spinel Sn3N4 (Fd-3m), at 6 GPa by HSE06@PBE => theoretical bandgap 1.9 eV; vs lab value: Sn3N4 (γ, spinel, Fd-3m) at ambient pressure: band gap = 1.55 eV
monoclinic GeCO$_{4}$ (C2, #5), at 5 GPa by HSE06 hybrid DFT => theoretical bandgap 5.0 eV
tetragonal TiZrBa$_{2}$O$_{6}$ (P4/mmm, #123), at 8 GPa by r2SCAN+SOC => theoretical bandgap 2.8 eV; vs lab value: TiZrBa2O6 (alloy, Pm-3m) at ambient pressure: band gap = 3.3 eV (diffuse reflectance)
monoclinic Al$_{3}$Ga$_{4}$As$_{7}$ (Cm, #8), +1.2% (100) biaxial strain by DFT-LDA => theoretical bandgap 0.8 eV
zinc blende GaAs, +1.5% (001) biaxial strain by GW (G0W0@PBEsol) => theoretical bandgap 1.0 eV; vs lab value: unstrained GaAs (cubic, F-43m): band gap = 1.35 eV
BiTeI (P21/c), on the lattice of AuTeI by PBE0@PBE => theoretical bandgap 1.1 eV; vs lab value: unstrained BiTeI (P3m1): optical gap = 0.45 eV (295 K, indirect edge, includes energy of participating phonon, absorption edge)
tetragonal VTi$_{2}$Hf$_{2}$N$_{5}$ (I4/mmm, #139) by PW91 => theoretical bandgap 0.0 eV
A-type Gd$_{2}$O$_{3}$ by PBE0 (remark: doubtful: the step to a band edge, which was taken from another method's bands, may not hold here) => theoretical bandgap 6.3 eV; vs lab value: Gd2O3 (cubic, Ia-3): band gap = 5.4 eV